Computed values

DFT-r2SCAN run on Ag2PbGeS4 (Ama2, orthorhombic) finished: ρ_calc = 5.68 g cm⁻³, formation energy with respect to competing phases = -2 meV atom⁻¹, cohesion energy = 3.42 eV atom⁻¹
DFT-r2SCAN run on Y4UPd15 (P4/mmm, tetragonal), (100) facet finished: E_surf = 1.7 J m-2
DFT-r2SCAN run on orthorhombic perovskite ErAlO3, (120) facet finished: E_surf = 1.9 J m-2
DFT-r2SCAN run on Eu4In2N (I4_1/amd, tetragonal) finished: bulk modulus B_0 = 43 GPa
DFT-HSE06 run on orthorhombic perovskite CaZrS3 finished: calculated direct band gap = 2.03 eV, ρ_calc = 3.41 g cm⁻³, formation energy with respect to competing phases = 45 meV atom⁻¹
r2SCAN+rVV10 run on Hg2SeS (P3_121, trigonal) finished: shear modulus = 14 GPa, E-modulus = 35 GPa
a hybrid's calculation of manganese's light (HSE06 ΔSCF on r2SCAN+U's structure, scaled to measurement) run on CaMgSiO4 olivine, ion: Mn2+, site: Ca finished: luminescence energy of divalent manganese = 2.282 eV
a hydrogen-like model (on r2SCAN+rVV10's band mass) run on rhombohedral As2Te3, Cd interstitial (remark: a hydrogen-like estimate) finished: E_C − E_D = 0.00 eV, distance of the deepest charge transition level from the closer band edge = 0.00 eV
the study of doping limits (r2SCAN, against HSE06's band edges) run on Ga2GeSe (I-42d, tetragonal) finished: n-type Fermi-level pinning position below the conduction band edge = 0.14 eV, p-type pinning energy relative to the VBM = 0.14 eV, max(n-type doping limit below CBM, p-type doping limit above VBM) = 0.14 eV
r2SCAN+U run on YMnW2O8 (P2, monoclinic) finished: ρ_calc = 7.41 g cm⁻³, formation energy with respect to competing phases = 13 meV atom⁻¹
DFT-r2SCAN run on Hf6CN5 (C2/m), dilute Sr solute finished: Sr solution energy E_sol = 0.67 eV, enthalpy of solution of Sr at saturation = 1.58 eV, volume change per Sr solute atom = 8.7 Å³
DFT-HSE06 run on K2Zn3O4 (C2/c, monoclinic) finished: calculated direct band gap = 3.12 eV